At the HSE06 level, defect chalcopyrite zinc aluminum selenide shows a computed least direct gap of 3.30 eV and a computed band gap with spin-orbit coupling of 3.17 eV. Experimentally, it has a band gap of 3.52 eV (at 13 K, by optical spectroscopy, on a single crystal) and a band gap of 3.68 eV (single crystal, 10 K, direct, from A exciton series limit, E||c, excitonic reflection spectra).
According to r2SCAN+rVV10, tetragonal URuSb2 (P4/nmm) has a shear modulus of 60 GPa and a Young's modulus of 147 GPa.
According to HSE06, trigonal Na8Tl7PbNi8F48 (P312) has a volume of 14.3 Å³/atom.
At the r²SCAN level, triclinic ordered Hf0.75Ti0.25O2 (P-1) shows a density of 8.84 g/cm³, an energy above competing phases of 27 meV/atom and a cohesive energy of 7.53 eV/atom.
According to BEEF-vdW, on RPBE's structures, the monoclinic Cu4AuZn(0 1 0) surface (P21/m) (slab: large) has an adsorption energy of H by BEEF-vdW of 0.10 eV, an adsorption energy of S by BEEF-vdW of -1.10 eV and an adsorption energy of H less that of S by BEEF-vdW of 1.20 eV.
According to PBEsol, hexagonal LuAuAl (P-62m) has a bulk modulus of 111 GPa.
At the r2SCAN+rVV10 level, CaAg2Se2 (P-3m1) shows a formation energy of -0.98 eV/atom.
According to r2SCAN+rVV10, Pd3Se8 (R-3) has a density of 6.81 g/cm³, an energy above competing phases of 19 meV/atom, a cohesive energy of 3.42 eV/atom and a states at Fermi level of 0.61 per eV per atom.
According to r²SCAN, tetragonal CaLa2O2 (I4/mmm) has a density of 3.82 g/cm³, an energy above competing phases of 87 meV/atom, a cohesive energy of 5.55 eV/atom and a states at Fermi level of 0.53 per eV per atom.
At the r²SCAN level, rhombohedral Y3MnNi8 (R3m) shows a density of 7.56 g/cm³, an energy above competing phases of 3 meV/atom, a cohesive energy of 4.75 eV/atom and a states at Fermi level of 0.70 per eV per atom.
At the r²SCAN level, tetragonal Ba24MnSn7O40 (I-4) shows a density of 5.87 g/cm³, an energy above competing phases of 86 meV/atom and a cohesive energy of 5.18 eV/atom.
According to r²SCAN, orthorhombic Sc5AsSe4 (Immm) has a shear modulus of 49 GPa and a Young's modulus of 124 GPa.